Calculated properties

At the MS2 level, Ag2CdGeS2TeSe in P1 (remark: doubtful: it includes the strain energy of another functional's geometry) shows a formation enthalpy of -0.23 eV atom⁻¹. According to r²SCAN, chalcopyrite GaAlAs2 in I-42d has a crystallographic density Dx of 4.483 g/cm³, an average nearest-neighbour interatomic distance of 2.456 Å, a lattice constant a of 5.673 Å, a cell parameter along the c axis of 11.35 Å and an As-site bond length averaged over the 4 nearest neighbours of 2.457 Å. At the LAK level, B2NP in P-4m2 (+0.8% (001) biaxial strain) shows a volume per atom of 9.0 Å^3/atom. At the PBEsol level, ZrScAu2 in P4mm (remark: doubtful: the cell and its end members may not have kept one structure) shows an E_mix (ref. ZrAu and ScAu, both P4/nmm) of 39.96 meV atom⁻¹. At the PBEsol level, Zr2AgSi in P4/mmm (fixed Zr2AgAl cell) shows a density of states N(E) averaged over approximately EF ± 0.2 eV of 0.769 states/eV per atom, a mean magnitude of the group velocity on the Fermi surface of 3.770 10⁵ m/s, an isotropically averaged Drude plasma energy of 4.467 eV, a Drude ħω_p (ab-plane component) of 5.099 eV, a directionally averaged resistivity–mean free path product of 11.41 10⁻¹⁶ Ω m² and a resistivity–mean free path product in the basal plane of 8.808 10⁻¹⁶ Ω m². At the r²SCAN level, La3RuZn2 in P4/mmm (-1.6% (001) biaxial strain) shows a lowest optical-branch frequency at the BZ center (negative for an imaginary mode) of 42.74 cm-1. According to r²SCAN, Mg2SnPbS2Se2 in Cm (+2% uniaxial strain parallel to [001]) has an E_strained − E_unstrained of 1.581 meV atom⁻¹ and a uniaxial stress σ (positive in tension) of 1.103 GPa. At the r²SCAN level, ordered Sc2P0.5As0.5Bi in P2/m (under 1.5 GPa) shows a lattice constant a of 6.849 Å, a unit-cell parameter b of 3.950 Å, a cell parameter along the c axis of 7.081 Å, a crystallographic density Dx of 6.443 g/cm³, an average nearest-neighbour interatomic distance of 2.763 Å and a shortest Sc–X distance (X in the first shell) of 2.689 Å. According to r²SCAN, CsAgPbF6 in P312 has a volume per atom of 22.5 Å^3/atom. According to r²SCAN, Cu3Ir in I4/mmm has a resistivity–mean free path product in the basal plane of 11.94 10⁻¹⁶ Ω m² and a c-axis resistivity–mean free path product of 23.66 10⁻¹⁶ Ω m². In the lab, unstrained ZnIn2Se4 (I-4) shows a band gap of 1.82 eV. At the HISS level, zinc indium selenide in P-42m (+1% (001) biaxial strain) shows a calculated band gap of 2.22 eV. According to HSE06, RuCuAl in P-3m1 has a formation enthalpy of -0.36 eV atom⁻¹.